Computed values

| crystal | symmetry | experimental value | functional | volume [Å³ per atom] |
|---|---|---|---|---|
| Pb₇Bi₄Se₁₃ (lead bismuth selenide) | C2/m | volume 28.80 Å³/atom (300 K, diffraction) | r²SCAN-L | 30.1 |
| Cs2MgGe3Se8 | P212121 | volume 30.95 Å³/atom (293 K, diffraction) | rVV10 | 31.4 |
| CsCl-type GaRh | - | volume 13.55 Å³/atom (diffraction) | LDA | 13.1 |
| Nowotny chimney-ladder Mn₁₅Si₂₆ | - | volume 12.18 Å³/atom (diffraction) | RPBE | 12.2 |